First-principles data

compound	symmetry	system	theory	remark	result	observed
ZrIrSi2	Pmn21	-	GGA-PBE	-	volume 15.7 Å³ per atom	-
rock-salt indium arsenide	-	+0.8% biaxial strain in the (111) plane	r²SCAN	-	density of states within about 0.2 eV of the Fermi level 0.544 states/eV per atom; mean Fermi velocity 7.922 10⁵ m/s; energy relative to the unstrained cell 1.024 meV/atom; mean in-plane stress, positive in tension 0.823 GPa	-
Mg5ZnO6	Cmmm	-0.5% biaxial strain in the (001) plane	LDA	-	volume 9.2 Å³ per atom	-
gallium nitride	-	-	GGA-PBEsol	-	volume 11.4 Å³ per atom	volume 11.52 Å³/atom (diffraction)
Al2BN3	P63mc	-	r²SCAN	-	lattice constant a 2.949 Å; lattice constant c 14.29 Å; density 3.294 g/cm³; mean distance to the nearest neighbour 1.719 Å; shortest distance from N to its first shell of neighbours 1.516 Å; longest distance from N to its first shell of neighbours 1.890 Å	-
CoPd3Si4	Pm	+2.4% biaxial strain in the (001) plane	GGA-PBEsol	-	calculated band gap 0.00 eV	-
CdZnO2	R3m	-0.5% biaxial strain in the (11-20) plane	PBE+D4	-	energy relative to the unstrained cell 0.331 meV/atom; mean in-plane stress, positive in tension -0.748 GPa	-
TiCoSi	P-62m	-	r²SCAN	doubtful: it includes the strain energy of another functional's geometry	energy of formation -0.74 eV per atom	-
Y2LuScO6	R3	R3 order with 50% unlike pairs	GGA-PBE	-	density 5.976 g/cm³; mean distance to the nearest neighbour 2.164 Å; lattice constant a 5.652 Å; lattice constant c 29.75 Å	-
Ba2RuNbO6	P4/mmm	-	LDA	-	net moment 0.10 μB per atom	-
GaAl2BAs4	Cm	-	GGA-PBEsol	-	energy of formation -0.15 eV per atom	-
rock-salt hafnium nitride	Fm-3m	+1.5% biaxial strain in the (001) plane	GGA-PBEsol	-	density of states within about 0.2 eV of the Fermi level 0.300 states/eV per atom; mean Fermi velocity 10.87 10⁵ m/s; energy relative to the unstrained cell 10.67 meV/atom; mean in-plane stress, positive in tension 9.606 GPa	-
In2GaAlO6	P-6m2	-	PW91	-	volume 11.8 Å³ per atom	-
cubic lead hafnate	-	-	GGA-PBE	-	mean electron mass 0.28 electron masses	-
InSc5GaN7	Cm	-	GGA-PBEsol	-	mean electron mass 0.40 electron masses	-
cobalt aluminide	Cm	-	GGA-PBEsol	-	density of states within about 0.2 eV of the Fermi level 0.853 states/eV per atom; spin polarisation near the Fermi level -23.48 %; largest spin moment on one atom 0.492 μB	-